With HSE06+D3, we obtain for ScGeSe3 (space group R-3) a calculated minimum vertical gap between the valence and conduction bands of 1.92 eV, a bandgap calculated with spin–orbit coupling (SOC) of 1.62 eV, a density of 5.02 g/cm³ and an E_hull (compound itself excluded from the hull) of 13 meV atom⁻¹. Calculations on Cs4Zn3As2S2 (space group Cccm) with HSE06+D3 yield a calculated minimum vertical gap between the valence and conduction bands of 2.36 eV, a bandgap calculated with spin–orbit coupling (SOC) of 2.32 eV, a density of 5.01 g/cm³ and an E_hull (compound itself excluded from the hull) of 12 meV atom⁻¹. Calculations on Zn2Ta2NF11 (space group C2/c) with HSE06 yield a calculated minimum vertical gap between the valence and conduction bands of 4.98 eV, a bandgap calculated with spin–orbit coupling (SOC) of 4.90 eV, a density of 4.72 g/cm³ and an E_hull (compound itself excluded from the hull) of 34 meV atom⁻¹. Calculations on Li2GdScNb20O32 (space group P1) with HSE06 yield a calculated minimum vertical gap between the valence and conduction bands of 1.06 eV, a density of 5.98 g/cm³ and an E_hull (compound itself excluded from the hull) of 106 meV atom⁻¹. With HSEsol, we obtain for CdTiO3 (space group P63/mmc) a calculated minimum vertical gap between the valence and conduction bands of 2.55 eV, a density of 5.79 g/cm³ and an E_hull (compound itself excluded from the hull) of 196 meV atom⁻¹. Experimentally, CdTiO3 (orthorhombic, Pnma) has a density of 6.5 g/cm³ (298 K). Experimentally, CdTiO3 (Pnma) has a band gap of 2.8 eV (powder, diffuse reflectance). With HSE06, we obtain for Bi2O3 (bismuth(III) oxide) (space group I213) (spin polarization neglected) a calculated minimum vertical gap between the valence and conduction bands of 3.36 eV and a density of 8.45 g/cm³. In experiments on Bi2O3 (α (bismite), P21/c), the density is 9.371 g/cm³ (X-ray). In experiments on Bi2O3 (β, tetragonal, P-421c), the band gap is 2.58 eV. Calculations on Mg2B2O5 (magnesium pyroborate) (space group P-1) with HSE06 yield a calculated minimum vertical gap between the valence and conduction bands of 7.24 eV, a density of 2.91 g/cm³ and an E_hull (compound itself excluded from the hull) of -11 meV atom⁻¹. Measurements on Mg2B2O5 (P-1) find a density of 2.92 g/cm³ (triclinic). With r2SCAN, we obtain for foordite tin niobate a calculated minimum vertical gap between the valence and conduction bands of 2.04 eV. With HSE06, we obtain for Bi6TeO12 (space group R-3) a calculated minimum vertical gap between the valence and conduction bands of 3.74 eV. Calculations on K8Tl3Nb2O6F9 (space group I4/mmm) with HSE06 yield a calculated minimum vertical gap between the valence and conduction bands of 3.92 eV. With HSE06, we obtain for Sr3Ga3Sn2TaO14 (space group P321) a calculated minimum vertical gap between the valence and conduction bands of 4.52 eV, a bandgap calculated with spin–orbit coupling (SOC) of 4.48 eV, a density of 5.63 g/cm³ and an E_hull (compound itself excluded from the hull) of 91 meV atom⁻¹. Calculations on TaN2H (space group R3m) with HSE06 yield a calculated minimum vertical gap between the valence and conduction bands of 3.18 eV. With r2SCAN+U+rVV10, we obtain for CuTaO3 (space group R-3) a calculated minimum vertical gap between the valence and conduction bands of 2.40 eV. Experimentally, CuTaO3 (R-3c) has a band gap of 2.23 eV (powder, diffuse reflectance). With HSE06, we obtain for BaCdSiSe4 (space group Fdd2) a calculated minimum vertical gap between the valence and conduction bands of 3.53 eV and a bandgap calculated with spin–orbit coupling (SOC) of 3.40 eV. With HSE06, we obtain for Tm2Pt2O7 (space group Fd-3m) (remark: 4f levels left out) a calculated minimum vertical gap between the valence and conduction bands of 3.84 eV and a bandgap calculated with spin–orbit coupling (SOC) of 3.25 eV. With HSE06, we obtain for Rb2(SH)(SeH) (space group Pm) a calculated minimum vertical gap between the valence and conduction bands of 3.86 eV, a bandgap calculated with spin–orbit coupling (SOC) of 3.76 eV, a density of 2.73 g/cm³ and an E_hull (compound itself excluded from the hull) of 3 meV atom⁻¹.